r2SCAN run on TlCu4Se3 (space group P4/mmm, tetragonal) finished: ρ = 7.434 g/cm^3, average nearest-neighbor distance = 2.559 Å, lattice parameter a = 3.910 Å, c-axis length = 10.16 Å, ⟨d⟩ from the Tl site to its 8 NNs = 3.431 Å [expt.: a = 3.976 Å (300 K, powder X-ray diffraction)]
r2SCAN run on Ta3Nb (space group Fm-3m) finished: N(E) within ~0.2 eV of EF = 1.321 states/eV per atom, mean Fermi velocity ⟨vF⟩ = 5.762 10⁵ m/s
PBE run on KLaTi2O6 (space group Amm2) finished: computed min. direct gap = 2.570 eV
PET-OMat-S (machine-learned potential) run on ZrSi5C6 (space group P3m1, trigonal) finished: frequency of the lowest Γ-point optical mode (negative values denote imaginary frequencies) = 48.91 cm^-1
rigid-ion Morse (force field) run on Mg2GeSiO6 (space group R3, rhombohedral) (remark: without LO-TO splitting) finished: ω_max(Γ) = 892 cm^-1
GFN1-xTB (tight binding) run on Mo4SSe7 (space group Pm, monoclinic), uniaxial [100] strain of +2.4% (remark: doubtful: it relaxed to a cell whose proportions differ from the given one's by over 8%) finished: hole effective mass (harmonic mean over directions) = 1.240 m₀, energy difference ΔE with respect to the unstrained lattice = 4.077 meV/atom, uniaxial stress (tension positive) = 2.661 GPa
optB86b-vdW run on ScAl3O6 (space group Cm), on the lattice of ScGa3O6 finished: hole effective mass (harmonic mean over directions) = 1.342 m₀
MACE-MPA-0 (machine-learned potential) run on In5AlP6 (space group P-4m2), -1.2% uniaxial strain along [001] finished: mean atomic volume = 25.5 Å3/atom
PBEsol run on Zn2SnGeO6 (space group R3, rhombohedral) finished: bulk elastic modulus = 200 GPa
HSE06@PBE run on SrMgSe2 (space group R-3m, rhombohedral), biaxial ε∥ = -0.75%, (0001) plane finished: computed bandgap = 3.21 eV
PBEsol run on CdPbS2 (space group Pmmn, orthorhombic) (remark: without LO-TO splitting) finished: ω_max(Γ) = 252 cm^-1
HSE06 run on LaLuSc2O6 (space group P-3m1, trigonal), biaxial ε∥ = +0.5%, (0001) plane finished: computed bandgap = 4.84 eV
SevenNet-0 (machine-learned potential) run on Nb4CN3 (space group P-3m1, trigonal) finished: formation energy = -0.82 eV atom⁻¹
PBEsol run on ZrSi3O8 (space group C2/m, monoclinic) finished: hole effective mass (harmonic mean over directions) = 1.563 m₀
PBEsol run on Cd3ZnS4 (space group Pm, monoclinic), biaxial ε∥ = +0.5%, (001) plane finished: longest Cd bond length in the first coordination shell = 2.551 Å, εzz (z normal to the (001) plane) = -0.424 %
RPBE run on rock-salt RbCl (space group Fm-3m, cubic), constrained to the KCl lattice (remark: without LO-TO splitting) finished: ω_max(Γ) = 121 cm^-1 [expt.: RbCl (Fm-3m): highest zone-centre phonon 118 cm⁻¹ (film, far-infrared transmission)]
GFN1-xTB (tight binding) run on In2Ga3AlN6 (space group P3m1, trigonal) finished: frequency of the lowest Γ-point optical mode (negative values denote imaginary frequencies) = 42.18 cm^-1
PET-OMat-S (machine-learned potential) run on Zr3Si3N8 (space group R3, rhombohedral) finished: formation energy = -1.16 eV atom⁻¹
PBEsol run on ZrWMo4N6 (space group P3m1, trigonal), under 8 GPa pressure finished: lattice parameter a = 2.840 Å, c-axis length = 17.07 Å, ρ = 10.34 g/cm^3, average nearest-neighbor distance = 2.149 Å, distance from molybdenum to the closest atom in its first coordination shell = 2.125 Å, longest Mo bond length in the first coordination shell = 2.184 Å
r²SCAN+rVV10 run on Ga2OTeI2 (space group Pmm2) finished: mean atomic volume = 25.3 Å3/atom
r2SCAN run on InAu3O2 (space group Pmma, orthorhombic), [001] axis strained by +2.25%, remaining dimensions unchanged finished: computed bandgap = 0.00 eV
r²SCAN+rVV10 run on 3R-WS2 (space group R3m) finished: mean atomic volume = 18.1 Å3/atom [expt.: volume 17.74 Å³/atom (diffraction)]
PET-OMat-S (machine-learned potential) run on YZn4Al8 (space group I4/mmm, tetragonal) finished: mean atomic volume = 17.1 Å3/atom
PBE+D3(BJ) run on Sr2CuO2I2, 2D form, biaxially strained in plane by +1% (remark: doubtful) finished: N(E) within ~0.2 eV of EF = 0.149 states/eV per atom
PET-OMat-S+D3(BJ) (machine-learned potential) run on In2Ga4AlAs7 (space group Imm2, orthorhombic) finished: bulk elastic modulus = 63 GPa
PBE run on MgSnN2 (space group P3m1, trigonal) (remark: without LO-TO splitting) finished: ω_max(Γ) = 642 cm^-1
GFN1-xTB (tight binding) run on SnSi3CGe3 (space group R3m, rhombohedral) finished: frequency of the lowest Γ-point optical mode (negative values denote imaginary frequencies) = 46.25 cm^-1
LAK run on TaFePtNi (space group P4mm, tetragonal) finished: N(E) within ~0.2 eV of EF = 0.792 states/eV per atom, mean Fermi velocity ⟨vF⟩ = 3.718 10⁵ m/s, spin polarisation near the Fermi level = -38.00 %, maximum site-projected spin moment = 3.312 Bohr magnetons
SevenNet-l3i5 (machine-learned potential) run on CaCu5-type YCo5, biaxial ε∥ = -1.5%, (0001) plane finished: mean atomic volume = 13.6 Å3/atom [expt.: unstrained YCo5 (P6/mmm): volume 14.06 Å³/atom (diffraction)]
PBE run on CdHgAsCl (space group P3m1, trigonal) finished: mean atomic volume = 31.8 Å3/atom
PBE+U run on K4CdNi3F12 (space group R-3m, rhombohedral) finished: lattice parameter a = 5.954 Å, c-axis length = 30.39 Å
PBEsol run on ScGaN2 (space group P3m1, trigonal) finished: εs = 12.9